crystal, space group, case, functional, remark, result, experiment
HfSe2, Pca21, -, hybrid DFT (HSE06), -, calculated energy gap 1.47 eV, "HfSe2 (1T octahedral layered, P-3m1): band gap 1.13 eV"
Pt2In3Al, "Cmmm, No. 65", "biaxial ε∥ = -3%, (001) plane", DFT-PBEsol, -, lattice parameter a 8.592 Å; unit-cell parameter b 12.16 Å; c-axis lattice parameter 4.572 Å; density ρ 10.59 g cm⁻³; mean nearest-neighbour distance 2.614 Å; d_min(Pt–first shell) 2.530 Å, -
PtAgCuAl, "Pmmm, No. 47", "biaxial ε∥ = -1%, (001) plane", DFT-PBEsol, -, V/N 14.0 Å³ per atom, -
petedunnite (CaZnSi2O6), C2/c, +1.5% shear strain between [100] and [010], GLLB-SC, -, calculated smallest direct gap 7.420 eV, -
Hf4VTa5Si6, "P3, No. 143", -, PET-OMAD-S (machine-learned potential), without LO-TO splitting, highest-frequency Γ mode without LO–TO splitting 408 1/cm, -
ZrTaNbN3, "C2/m, No. 12", -, DFT (LDA), -, formation energy from the elements -1.86 eV per atom, -
MnFe2Ni3, Pmmm, -1.5% biaxial strain in the (100) plane, DFT-PBEsol, -, V/N 10.4 Å³ per atom, -
TiTa, "Cmmm, No. 65", -, r2SCAN+SOC, -, V/N 17.5 Å³ per atom, -
Cs2AgYCl6, Fm-3m, "+4.5% uniaxial strain along [001], other dimensions held", DFT-PBEsol, -, mean nearest-neighbour distance 2.851 Å; d_min(Cl–first shell) 2.621 Å; distance from Cl to its farthest first-shell neighbor 2.889 Å, -
NaCu4Bi2, R-3m, -, MACE-MPA-0 (machine-learned potential), doubtful: it relaxed to a cell whose proportions differ from the given one's by over 8%, V/N 21.5 Å³ per atom, -
B1 AgF, -, -, PBE+D4, -, formation energy from the elements -0.91 eV per atom, "formation enthalpy -48.5 kcal/mol (NaCl type, 298 K)"
tetragonal PbTiO3, P4mm, -, MS2, doubtful: it includes the strain energy of another functional's geometry, formation energy from the elements -2.35 eV per atom, "formation enthalpy -1198.7 kJ/mol, or -2.4847 eV/atom (macedonite, 298.15 K)"
Al4PAs3, Pmm2, -, PET-MAD-S 1.6 (machine-learned potential), -, wavenumber of the lowest-lying optical phonon at the Brillouin zone centre (negative if imaginary) 89.51 1/cm, -
LaY3Mn4Si4, "P4mm, No. 99", -, DFT-PBE, -, largest local magnetic moment (spin contribution) 2.030 μB, -
Mg2CdCaSe4, "Cm, No. 8", "+3% equibiaxial strain in (001), other strain components zero", PBE+D3(BJ), -, hole eff. mass (directional harmonic avg.) 0.758 mₑ, -
Al2InGaO6, "P-3m1, No. 164", "ε = +2.25% along [0001], all other strain components zero", DFT (LDA), -, mean nearest-neighbour distance 1.918 Å; d_min(Ga–first shell) 2.058 Å; distance from Ga to its farthest first-shell neighbor 2.058 Å, -
YSc4N5, "C2/m, No. 12", -, r2SCAN+D3(BJ), -, V/N 11.9 Å³ per atom, -
CuGeO2, "P4/nmm, No. 129", at a pressure of 5 GPa, DFT-PBE, -, electronic density of states near the Fermi level (within about 0.2 eV) 0.345 states/eV per atom, -
Rb3CuMnO4, Cmcm, -, DFT (r2SCAN), -, largest local magnetic moment (spin contribution) 3.610 μB, -
CoCu3Al8, C2, -, DFT-PBEsol, -, V/N 14.2 Å³ per atom, -
Mg3SnO4, "Cmmm, No. 65", -, MACE-MPA-0 (machine-learned potential), -, V/N 11.5 Å³ per atom, -
LiICl2, "R-3m, No. 166", -, DFT-PBEsol, -, hole eff. mass (directional harmonic avg.) 1.196 mₑ, -
TaNb3C2N2, Cm, -, PET-OMat-S (machine-learned potential), -, Hill shear modulus 66.39 GPa; Hill-averaged Young's modulus 181.9 GPa, -
wurtzite SiGe, "P63mc, No. 186", -, DFT (LDA), -, formation energy from the elements 0.03 eV per atom, -
In4PAs2Sb, "Pmm2, No. 25", -, DFT-PBEsol, -, wavenumber of the lowest-lying optical phonon at the Brillouin zone centre (negative if imaginary) 33.25 1/cm, -
ScGa2AlN4, P3m1, -, DFT (LDA), -, me* 0.24 mₑ, -
KMgAs, P63mc, -, GW (G₀W₀@PBE), -, calculated energy gap 0.99 eV, -
NaCl-type CaSe, -, strained +2.25% in shear between [001] and [110], PBE+D3(BJ), -, energy difference ΔE with respect to the unstrained lattice 1.083 meV per atom; τ_shear 0.609 GPa, -
WMoS4, "P-3m1, No. 164", "+1% equibiaxial strain in (0001), other strain components zero", PBE+D3(BJ), -, energy difference ΔE with respect to the unstrained lattice 3.144 meV per atom; average of the two in-plane principal stresses (tension taken as positive) 2.841 GPa, -
Al2B2N3P, "P-6m2, No. 187", -, DFT (LDA), -, formation energy from the elements -0.45 eV per atom, -
ZrMoSi, P-62m, -, MACE-MPA-0 (machine-learned potential), -, wavenumber of the lowest-lying optical phonon at the Brillouin zone centre (negative if imaginary) 124.4 1/cm, -
Ti2MoWFe8, "P3m1, No. 156", -, PET-OMat-S (machine-learned potential), -, wavenumber of the lowest-lying optical phonon at the Brillouin zone centre (negative if imaginary) 80.94 1/cm, -